| compound | space group | case | functional | remark | result | measured |
|---|---|---|---|---|---|---|
| 2H-MoTe2 | P63/mmc | - | DFT-HSE06 | - | calculated band gap 1.20 eV | band gap 1.0 eV (2H) |
| In2SeI4 | No. 139 | - | DFT-r2SCAN | - | lowest optical phonon at the zone centre (negative if imaginary) 20.92 cm⁻¹ | - |
| Mg2ScZrAu2Cu2 | No. 115 | - | DFT-PBEsol | without LO-TO splitting | top optical phonon 278 cm-1 | - |
| 8H-SiC | - | 6 GPa | DFT-PBEsol | without LO-TO splitting | top optical phonon 969 cm-1 | SiC (3C (zinc blende), F-43m) at ambient pressure: highest zone-centre phonon 797.5 cm⁻¹ (292 K, FTIR reflectance) |
| pyrite-type MgO2 | - | (001) plane strained biaxially by -3% | DFT-HSE06 | - | lowest optical phonon at the zone centre (negative if imaginary) 217.2 cm⁻¹ | - |
| ordered Si0.5Ge0.375Sn0.125 | No. 8 | (001) plane strained biaxially by -3% | GFN1-xTB (tight binding) | - | lowest optical phonon at the zone centre (negative if imaginary) -30.18 cm⁻¹ | - |
| Ba3HfZrTiO9 | No. 156 | (0001) plane strained biaxially by +1% | DFT-PBEsol | - | lowest optical phonon at the zone centre (negative if imaginary) 83.38 cm⁻¹ | - |
| Zr2Co2NiPd | C2/m | - | SevenNet-0 (machine-learned potential) | - | volume 14.7 Å³/atom | - |
| pyrite-type GeN2 | Pa-3 | - | PET-OMAD-S (machine-learned potential) | - | volume 8.6 Å³/atom | - |
| MgGeO3 | No. 11 | (001) plane strained biaxially by +2.4% | HSE06+D3 | - | longest distance from O to its first shell of neighbours 1.789 Å; strain normal to the (001) plane -2.327 % | - |
| Ti4CN2 | No. 139 | - | DFT-r2SCAN | - | density 4.994 g/cm³; mean distance to the nearest neighbour 2.078 Å; lattice constant a 4.234 Å; lattice constant c 8.587 Å; mean distance from the Ti site to its first shell of neighbours 2.115 Å | - |
| Al2Ga2AsSb3 | No. 25 | - | TPSS | - | volume 28.0 Å³/atom | - |
| Sn3InO | No. 221 | - | DFT-PBEsol | without LO-TO splitting | top optical phonon 91 cm-1 | - |
| SnGeO4 | Pmmm | - | DFT-HSE06 | - | lattice constant a 3.032 Å; lattice constant b 6.487 Å; lattice constant c 6.532 Å; density 6.601 g/cm³; mean distance to the nearest neighbour 1.941 Å | - |
| Ta4C3O | No. 221 | - | DFT-r2SCAN | - | energy of formation -0.83 eV/atom | - |
| MgV2O6 | No. 12 | (001) plane strained biaxially by -0.8% | DFT-HSE06 | doubtful: this method may have relaxed the cell to another structure than the given one | calculated smallest direct gap 4.384 eV | - |